DFT results

r²SCAN run on Ir4Co4Si3Ge (Pm) finished: density ρ = 12.93 g/cm^3, average nearest-neighbour interatomic distance = 2.401 Å, lattice parameter a = 5.157 Å, b lattice parameter = 3.911 Å, c = 7.396 Å, conventional-cell β = 90.30 deg
SevenNet-0 (machine-learned potential) run on TaVSi (P4/nmm) finished: C44 = 63.63 GPa, Poisson's ratio (Hill) = 0.424
HSE06 run on In4PAsSb2 (C2) (remark: doubtful: it includes the strain energy of another functional's geometry) finished: ΔE relative to the I-42m configuration = -20.13 meV atom⁻¹
WC run on pyrite-type PbO2, -1% biaxial strain parallel to (001) finished: mean atomic volume = 13.3 Å^3/atom; vs observed: unstrained PbO2 (P42/mnm): volume 13.87 Å³/atom (diffraction)
LDA run on tetragonal NbSn4 (I-42m) (remark: doubtful: it includes the strain energy of another functional's geometry) finished: E_f = -0.03 eV/atom
OFR2 run on cubic spinel MgMn2O4 (Fd-3m) finished: net magnetization = 1.14 μB per atom; vs observed: MgMn2O4 (phase not stated): saturation moment per atom 0.029 μB (4.2 K, approximate)
r2SCAN+rVV10 run on C8H10N2O6 (P1), at 1.5 GPa finished: calculated direct gap E_g,dir = 3.191 eV
r²SCAN run on monoclinic BaCaSr2Zn2Bi4 (Cm) finished: shortest bond length from Ca to its first coordination sphere = 3.155 Å, distance from calcium to the furthest atom in its first coordination sphere = 3.370 Å
HSE06 run on triclinic BaSi7P10 (P1), -1.6% biaxial strain parallel to (001) finished: distance from phosphorus to the furthest atom in its first coordination sphere = 2.297 Å, ε_zz (z normal to the (001) plane) = 0.797 %
r²SCAN run on monoclinic KAuCdS2 (P2/c), +0.5% [100] uniaxial strain finished: calculated direct gap E_g,dir = 2.810 eV
r2SCAN+D3(BJ) run on orthorhombic GaSF (Amm2) (remark: doubtful: it relaxed to a cell whose proportions differ from the given one's by over 8%) finished: calculated E_gap = 2.43 eV
PBEsol run on HgPb4S3Se2 (I4/mmm) finished: Hill shear modulus = 23.51 GPa, E_VRH = 60.67 GPa, C11 = 78.07 GPa, C12 = 44.58 GPa, C13 = 16.88 GPa, C33 = 121.7 GPa
r2SCAN+D3(BJ)-ATM run on monoclinic K2TaNbO6 (Cm), -1% [001] uniaxial strain finished: calculated direct gap E_g,dir = 2.850 eV
r²SCAN run on tetragonal Sc3Ni2Hg (P4/mmm) finished: mean atomic volume = 17.5 Å^3/atom
r²SCAN run on Li3N (P6/mmm), -2% biaxial strain in the (0001) plane finished: strain energy per atom = 4.750 meV atom⁻¹, direction-averaged in-plane stress σ_ip (positive for tension) = -3.647 GPa
HSE06 run on tetragonal Cs2TiClBr5 (I4mm) (remark: doubtful) finished: m_e* = 2.31 m_e